compound	space group	case	theory	remark	CBM effective mass [m₀]	lab value
ordered Ge$_{0.25}$Si$_{0.75}$O$_2$	P3, trigonal	uniaxial strain ε = -0.8% along [0001]	GGA-PBEsol	-	0.63	-
ordered RbMg$_{0.5}$Zn$_{0.5}$F$_3$	P4/mmm, tetragonal	+0.75% isotropic strain within the (001) plane	GGA-PBEsol	-	0.52	-
zinc-blende ZnSe	-	-	GGA-PBEsol	-	0.09	electron mass = 0.17 m_e
MgCd4ZnS6	P3m1	+2.4% biaxial strain in the (10-10) plane, other dimensions held	r²SCAN	-	0.18	-
KYHf2O6	Amm2	at 15 GPa	rSCAN	doubtful	0.77	-
ordered Zr$_{0.5}$Ti$_{0.5}$O$_2$	I-4m2, tetragonal	+2% isotropic strain within the (001) plane	PBEsol+D3(BJ)-ATM	-	0.69	-
MgO	R-3m	+1.5% biaxial strain in the (0001) plane, other dimensions held	GGA-PBEsol	-	0.38	-
ordered Sn$_{0.5}$Ge$_{0.5}$Si$_2$N$_4$	Pm, monoclinic	uniaxial strain ε = +1.2% along [100]	GGA-PBE	-	0.42	-
CsGeBr$_2$I	Amm2, orthorhombic	-	r²SCAN	-	0.14	-
cubic SrHfO3	Pm-3m	-	GLLB-SC	-	0.58	-
InAlCdO$_4$	R3m, rhombohedral	constrained to the InAlZnO$_4$ lattice	GGA-PBEsol	-	0.26	-
CdSnGe2O7	C2	+2% uniaxial strain along [100], other dimensions held	LAK	-	0.27	-
Ba$_2$CaSn$_3$O$_9$	P4/mmm, tetragonal	constrained to the Ba$_2$CaTi$_3$O$_9$ lattice	GGA-PBE	-	0.24	-
Bi2ZrWO8	C2	+2.4% biaxial strain in the (010) plane	GGA-PBEsol	doubtful	0.80	-
Ga$_6$AlN$_7$	C2/m, monoclinic	-	LDA	doubtful	0.23	-
YScO$_3$ (yttrium scandate)	P6$_3$/mmc, hexagonal	uniaxially strained by +1.6% along [1-100], zero transverse strain	GGA-PBE	-	0.95	-
ordered Sc$_{0.875}$In$_{0.125}$N	P2/m, monoclinic	+3% biaxial strain parallel to (001), zero out-of-plane strain	GGA-PBE	-	0.29	-
LaTaO$_4$ (lanthanum tantalate)	P-4m2, tetragonal	-	r²SCAN	-	0.84	-
AgH$_4$AsO$_4$	P2/m, monoclinic	-	vdW-DF2	-	0.69	-
ordered W$_{0.25}$Mo$_{0.75}$S$_2$	Imm2, orthorhombic	+1.2% isotropic strain within the (010) plane	GFN1-xTB (tight binding)	doubtful: it relaxed to a cell whose proportions differ from the given one's by over 8%	0.80	-
Ba$_2$YInSe$_5$	Cmc2$_1$, orthorhombic	+0.5% isotropic strain within the (001) plane	LDA	-	0.19	-
Pb$_3$Se$_2$Te	Immm, orthorhombic	uniaxial strain ε = -1.6% along [010]	GGA-PBE	doubtful	0.14	-
ordered HfSn$_{0.5}$Si$_{0.5}$O$_4$	I-4m2, tetragonal	-	LDA	-	0.56	-
ordered Sn$_{0.5}$Ge$_{0.5}$S$_{0.5}$Se$_{0.5}$	-	ultrathin sheet, +2% uniaxial strain along the shortest lattice vector	GGA-PBEsol	-	0.16	-
SnPtS$_4$	Imma, orthorhombic	+1.5% shear deformation between [100] and [010]	GGA-PBE	doubtful	0.46	-
Y$_2$F$_3$Cl$_3$	P-6m2, hexagonal	-	BLYP	-	1.00	-
BaSr$_2$Hf$_3$O$_9$	Cmmm, orthorhombic	constrained to the BaSr$_2$Ti$_3$O$_9$ lattice	GGA-PBE	-	0.43	-
Sc$_2$AlN$_3$	Immm, orthorhombic	+0.5% isotropic strain within the (001) plane	GGA-PBE	doubtful	0.31	-
TiWO5	Pm	-2% biaxial strain in the (001) plane	optB88-vdW	-	0.63	-
ordered Cd$_{0.4}$Zn$_{0.6}$S$_{0.8}$Se$_{0.2}$	R3m, rhombohedral	-3.6% isotropic strain within the (0001) plane	GGA-PBE	-	0.11	-
GeHf$_2$N$_4$	Pm, monoclinic	-	GGA-PBE	doubtful	0.42	-
ordered In$_{0.8}$Al$_{0.2}$P	Imm2, orthorhombic	at a pressure of 2 GPa	AM05	-	0.09	-